[r²SCAN] Fe3Hf (P3m1, No. 156): shear elastic modulus = 90 GPa, E = 226 GPa
[r²SCAN] KHoO2 (R-3m), (10-17) surface: surface formation energy = 0.8 J/m2
[r²SCAN] Pb3Th (Pm-3m, No. 221): heat of formation = -0.3 eV per atom
[the study of doping limits (r2SCAN, against HSE06's band edges)] rock-salt calcium oxide (Fm-3m, No. 225): p-type doping limit above the VBM = -0.06 eV, CBM energy minus n-type Fermi-level pinning energy = -0.31 eV, lower of the n-type and p-type doping limits = -0.31 eV
[r²SCAN] Ta2VO6 (P42/mnm): reaction energy for sulfidation by H2S = 0.26 eV per H₂S
[HSE06 with spin-orbit coupling where it matters, at 300 K] Cd2MgS3 (Cmc21, No. 36): m*_DOS,h (HSE06) = 1.80 m0
[r2SCAN+rVV10] Th2Cu (I4/mcm): mean atomic volume = 25 Å³/atom; vs experimental value: volume 26.00 Å³/atom (diffraction)
[the study of adsorption in HSE06+D4 (starting from r2SCAN's structures)] Mg6Ni (P-1), (100) surface: E_ads of OH (HSE06+D4) = -1.95 eV, ΔE_ads of Cl (HSE06-D4) = -2.29 eV, chlorine adsorption energy minus OH adsorption energy from HSE06 with the D4 dispersion correction = -0.35 eV
[HSE06] InY3N2 (P63/mmc, No. 194): net magnetic moment μ = 0.0 μB per atom
[r²SCAN] OsHf (Pm-3m, No. 221), (210) slab: work function = 4.0 eV
[r²SCAN] Zr2N2Se (P63/mmc): bulk modulus K = 160 GPa
[r²SCAN] ZnOsSc2 (Fm-3m, No. 225): heat of formation = -0.5 eV per atom
[r²SCAN] Sr16LaSc31O64 (Cm): net magnetic moment μ = 0.0 μB per atom
[HSE06+D3] NaLaW2O8 (I-4): calculated min. direct gap = 5.84 eV, calculated E_g^SOC = 5.75 eV, theoretical density = 6.77 g/cm³, energy above the lowest-energy combination of other phases = -29 meV per atom; vs experimental value: NaLaW2O8 (I41/a): optical gap 4.07 eV (powder, UV absorption spectroscopy)
[r2SCAN+rVV10] InCdLiSe3 (Cm, No. 8): net magnetic moment μ = 0.0 μB per atom
[GGA-PBEsol] AgCoHf4 (P4/mmm, No. 123): mean atomic volume = 18 Å³/atom